DFT results

compound & symmetry & system & functional & remark & result & lab value \\
\hline
ordered VSe0.25Te1.75 & P3m1 & - & r2SCAN+rVV10 & - & density 6.373 g/cm³; mean distance to the nearest neighbour 2.677 Å; lattice constant a 3.583 Å; lattice constant c 27.55 Å; mean distance from the V site to its 6 nearest neighbours 2.686 Å & - \\
D019 MoIr3 & - & (0001) biaxial strain, ε = -1.5% & MS2 & doubtful: the average over energy may be far from the value at the Fermi level itself, and can even change the other way & density of states within about 0.2 eV of the Fermi level 0.568 states/eV per atom & - \\
Sr3ZnO4 & Amm2 & at the lattice parameters of Ba3ZnO4 & GW (G0W0 from r2SCAN) & - & onset of strong absorption (10 per μm) 3.947 eV; reflectance at 589 nm 8.514 %; refractive index at 589 nm 1.824; extinction coefficient at 589 nm 0.000; refractive index at 193 nm 2.084; extinction coefficient at 193 nm 0.563 & - \\
CaCdC2O6 & R-3 & - & DFT (r2SCAN) & - & static permittivity 9 & - \\
BaMn2As2O & P4/mmm & parallel spins & DFT (LDA) & - & density of states within about 0.4 eV of the Fermi level 0.625 states/eV per atom; spin polarisation near the Fermi level -28.54 %; largest spin moment on one atom 2.980 μB & - \\
Ge2H2Cl4 & P21/c & - & PET-MAD-S 1.6 (machine-learned potential) & doubtful: it includes the strain energy of another functional's geometry & energy of formation -0.7 eV/atom & - \\
LaNd2SnO & P4/mmm & (001) biaxial strain, ε = -2% & HISS & doubtful: the cells may be in different spin or electronic states, so their differences needn't come from the stated change & largest spin moment on one atom 2.991 μB & - \\
YZn2Sn2 & P4/nmm & - & HSEsol & - & computed band gap 0.0 eV & - \\
Ti6Al2P & P-62m & - & PET-OMat-S (machine-learned potential) & - & shear modulus (Hill average) 58.48 GPa; Young's modulus (Hill average) 150.9 GPa; elastic constant C11 205.3 GPa; elastic constant C12 64.72 GPa; elastic constant C13 100.9 GPa; elastic constant C33 142.0 GPa & - \\
ScTa6Nb2 & P-3m1 & -1% uniaxial strain along [11-20] & DFT (r2SCAN) & - & mean transverse strain 0.387 % & - \\
Cr3WTi2C6 & C2/m & - & DFT (r2SCAN) & - & density of states within about 0.4 eV of the Fermi level 0.389 states/eV per atom; spin polarisation near the Fermi level 39.23 %; largest spin moment on one atom 2.299 μB & - \\
C6H9NO4S & P21/c & - & r2SCAN+D3(BJ)-ATM & - & volume 10 Å³/atom & volume = 9.81 Å³/atom (223 K, diffraction) \\
In2Se & P63/mmc & under 4 GPa & DFT (PBEsol) & - & density of states within about 0.2 eV of the Fermi level 0.415 states/eV per atom; enthalpy relative to the Pnnm structure -58.73 meV/atom & - \\
BaV4O6 & P4/mmm & - & revTPSS & - & computed band gap 0.0 eV & - \\
cubic ZrCuF6 & - & - & LAK & doubtful: it includes the strain energy of another functional's geometry & energy of formation -3.3 eV/atom & - \\
CaTlInPbBr6 & R3 & - & DFT (r2SCAN) & - & mean electron mass 1.16 m_e & - \\
Ni2CoIn2 & P3m1 & - & DFT (LDA) & doubtful: it includes the strain energy of another functional's geometry & energy of formation 0.1 eV/atom & - \\
YS2 & C2/m & - & hybrid DFT (HSE06) & - & elastic Debye temperature 349.4 K & - \\
ZrWN2 & P-6 & (0001) biaxial strain, ε = -1% & DFT (r2SCAN) & - & strain normal to the (0001) plane 0.537 % & - \\
AgAuNiSn & P3m1 & - & DFT (LDA) & doubtful: it relaxed to a cell whose proportions differ from the given one's by over 8% & volume 17 Å³/atom & - \\
ordered Hg0.25Zn0.75S0.75Te0.25 & P3m1 & - & PET-MAD-S 1.6+D3(BJ) (machine-learned potential) & - & volume 23 Å³/atom & - \\
FePt4Zn & P4/mmm & (001) biaxial strain, ε = -1.5% & hybrid DFT (HSE06) & - & net moment 0.7 μB/atom & - \\
LaNiNb2O7Cl & P4/mmm & - & hybrid DFT (HSE06) & - & computed band gap 2.9 eV & - \\
LiLa2RuO6 & P21/c & -1% uniaxial strain along [100] & DFT (r2SCAN) & - & longest distance from Ru to its first shell of neighbours 1.959 Å; mean transverse strain 0.379 % & - \\
CoPt4 & I4/mmm & - & r2SCAN+SOC & - & net moment 0.6 μB/atom & - \\
CrBrI2 & Cmcm & - & r2SCAN+rVV10 & not the ground state & energy of formation -1.0 eV/atom & - \\
KCuS & Cmcm & - & BLYP & - & computed smallest direct gap 0.774 eV & - \\
monoclinic ZrO2 & - & +4.5% shear deformation between [010] and [100] & MVS & - & computed band gap 4.3 eV & unstrained ZrO2 (P21/c): band gap = 5.5 eV \\
ordered Cd0.2Hg0.8S0.4Se0.6 & Imm2 & - & DFT (r2SCAN) & - & energy of formation -0.3 eV/atom & - \\
Se & R-3m & under 8 GPa & DFT (LDA) & - & volume 20 Å³/atom & Se (P21/c) at ambient pressure: volume = 30.13 Å³/atom (diffraction) \\
KRhSe2 & R-3m & -2% uniaxial strain along [0001] & MVS & - & hole mass (harmonic mean over directions) 1.281 m_e & - \\
Sn3PtS6Se2 & P3m1 & - & vdW-DF-C09 & - & mean electron mass 0.50 m_e & - \\